HSE run on strontium niobium oxide SrNb2O4 (Pbcm, #57) finished: calculated band-gap energy = 1.95 eV
r²SCAN run on Sc10As3Se3 (P-62m) finished: calculated band-gap energy = 0.00 eV
an optimally tuned hybrid run on holmium scandium oxide HoScO3 (Pnma, #62) (remark: 4f levels left out) finished: calculated band-gap energy = 7.17 eV; vs experiment: HoScO3 (Pnma): optical gap 5.95 eV (extrapolated as a direct gap, at an unstated temperature, by spectroscopic ellipsometry, on a film)
GW (G0W0 from HSE06) run on lead sulfide PbS2 (I4/mcm, #140), start: HSE06 finished: calculated band-gap energy = 0.74 eV
r2SCAN+rVV10 run on CaGa2Te4 (I422) finished: calculated band-gap energy = 0.41 eV
HSE run on lanthanum aluminum oxide La2Al4O9 (Pbam, #55) finished: calculated band-gap energy = 5.32 eV
r2SCAN+rVV10 run on tetradymite-type Hf2PTe2 (R-3m) finished: calculated band-gap energy = 0.00 eV
r²SCAN run on CuPt-ordered InGaP2 finished: calculated band-gap energy = 1.09 eV; vs experiment: band gap 1.85 eV (CuPt-ordered, 298 K, ordered alloy, smallest gap observed)
HSEsol run on orthorhombic CaTiO3 (Pnma, #62) finished: calculated band-gap energy = 3.96 eV; vs experiment: band gap 3.5 eV (powder)
HSE run on calcium tin selenide CaSnSe2 (R-3m, #166) finished: calculated band-gap energy = 1.45 eV
an optimally tuned hybrid with spin-orbit coupling run on cesium aluminum telluride CsAlTe2 (I4/mcm, #140) finished: calculated band-gap energy = 3.05 eV
r2SCANh run on Be16SnSi15As32 (I-4) finished: calculated band-gap energy = 1.77 eV
HSE run on alpha-RbN3 (I4/mcm) finished: calculated band-gap energy = 5.54 eV
HSE run on Ag1 Al1 P2 Se6 (P312, #149) finished: calculated band-gap energy = 1.98 eV; vs experiment: Ag1 Al1 P2 Se6 (monoclinic): band gap 2.42 eV
HSE run on copper cadmium aluminum telluride CuCdAlTe3 (I-42d, #122) finished: calculated band-gap energy = 1.84 eV
HSE run on strontium calcium hafnium oxide Sr23CaHf4O32 (Cmmm, #65) finished: calculated band-gap energy = 5.15 eV
r2SCANh run on Mg3In2Se6 (R3) finished: calculated band-gap energy = 2.11 eV
HSE run on tin oxide Sn2O3 (R-3, #148) finished: calculated band-gap energy = 3.48 eV
HSE run on Ge1 Hf1 O4 (I41/amd, #141) finished: calculated band-gap energy = 6.29 eV
HSE run on Na3Mg4InSi8O22F2 (P1) finished: calculated band-gap energy = 6.08 eV
r²SCAN run on O4 Sc1 Y1 (Cm, #8) finished: calculated band-gap energy = 4.11 eV
HSE run on strontium hafnium nitride SrHfN2 (P4/nmm, #129) finished: calculated band-gap energy = 2.60 eV
an optimally tuned hybrid with spin-orbit coupling run on SrMgAsF (P4/nmm) finished: calculated band-gap energy = 2.52 eV
HSE run on cesium holmium fluoride Cs2HoF5 (Pnma, #62) (remark: 4f levels left out) finished: calculated band-gap energy = 8.75 eV
r2SCAN+rVV10 run on Ag2 Mg1 Se4 Si1 (Pc, #7) finished: calculated band-gap energy = 1.75 eV
HSE run on copper magnesium aluminum telluride CuMg2AlTe4 (Pmn21, #31) finished: calculated band-gap energy = 2.56 eV
HSE run on Mg5Se4S (Immm) finished: calculated band-gap energy = 2.71 eV
HSE run on Ca1 F4 S2 Y2 (I4/mmm, #139) finished: calculated band-gap energy = 2.70 eV
HSE run on magnesium zinc oxide MgZnO2 (P3m1, #156) finished: calculated band-gap energy = 3.53 eV; vs experiment: Mg0.5Zn0.5O (alloy): band gap 4.5 eV (film, metastable solid solution)
HSE run on Ga(SH)S (Pna21) finished: calculated band-gap energy = 3.68 eV
GW (G0W0 from r2SCAN) run on F5 Li1 Si1 (C2/c, #15) finished: calculated band-gap energy = 13.58 eV
HSE run on orthorhombic antiperovskite Ca3GeO (Pnma, #62) finished: calculated band-gap energy = 0.68 eV; vs experiment: Ca3GeO (Imma): optical gap 0.8 eV (from a Tauc plot for a direct gap, at room temperature, by diffuse reflectance, on a pressed powder)